r2SCAN gives RhLaB [#160] a calculated band gap E$_{g}$ of 0.00 eV.
HSE06 predicts that TiReO4 [I41md] has a calculated band gap E$_{g}$ of 0.00 eV.
r2SCAN+rVV10 predicts that Be$_{3}$Sb$_{2}$P$_{4}$ [#18] has a calculated band gap E$_{g}$ of 0.00 eV.
r2SCAN predicts that CaSc2O4 [Cmcm] has a calculated band gap E$_{g}$ of 3.32 eV.
r2SCAN gives TiSi$_{2}$N$_{4}$ [#91] a calculated band gap E$_{g}$ of 0.78 eV.
r2SCAN+rVV10 gives K2TiO2S [Cmcm] a calculated band gap E$_{g}$ of 2.89 eV.
r2SCAN+U gives VAl$_{2}$FeO$_{6}$ [#146] a calculated band gap E$_{g}$ of 1.04 eV.
HSE06 gives Mg5VO6 [C2/m] a calculated band gap E$_{g}$ of 3.24 eV.
r2SCAN gives AlBe$_{3}$ScC$_{3}$ [#160] a calculated band gap E$_{g}$ of 0.76 eV.
r2SCAN+U+rVV10 predicts that NbNiF$_{8}$ [#12] has a calculated band gap E$_{g}$ of 1.35 eV.
r2SCAN predicts that GaBiO$_{3}$ [#7] has a calculated band gap E$_{g}$ of 2.81 eV.
r2SCAN predicts that CoGe [#14] has a calculated band gap E$_{g}$ of 0.00 eV. Measurements on CoGe (P213) find a band gap of 0 eV (metallic, no gap).
r2SCAN predicts that MgFeAg2 [Cmcm] has a calculated band gap E$_{g}$ of 0.00 eV.
r2SCAN gives orthorhombic FeMnP a calculated band gap E$_{g}$ of 0.00 eV.
r2SCAN gives ScMnO$_{3}$ [#9] a calculated band gap E$_{g}$ of 0.77 eV.
r2SCAN+rVV10 predicts that LuCuS2 [P21/c] has a calculated band gap E$_{g}$ of 1.64 eV.
r2SCAN predicts that Mo$_{2}$Hf$_{4}$La [#71] has a calculated band gap E$_{g}$ of 0.00 eV.
r2SCAN+U predicts that NbWO5 [P2/m] has a calculated band gap E$_{g}$ of 0.00 eV.
GW (G₀W₀@r2SCAN) predicts that Pb4Zr3TiO12 [I4mm] has a calculated band gap E$_{g}$ of 3.78 eV.
r2SCAN+U gives MnFeGa2Rh4O12 [P1] a calculated band gap E$_{g}$ of 0.70 eV.
HSE06 gives SiB$_{12}$C$_{2}$ [#8] a calculated band gap E$_{g}$ of 1.82 eV.
HSE06 with spin-orbit coupling predicts that BaTa2Se4 [Pmm2] has a calculated band gap E$_{g}$ of 0.75 eV.
r2SCAN+U gives NiMgCu$_{3}$Li$_{3}$O$_{8}$ [#166] a calculated band gap E$_{g}$ of 0.73 eV.
r2SCAN+rVV10 predicts that Y$_{3}$CaNa$_{3}$Te$_{7}$ [#160] has a calculated band gap E$_{g}$ of 0.69 eV.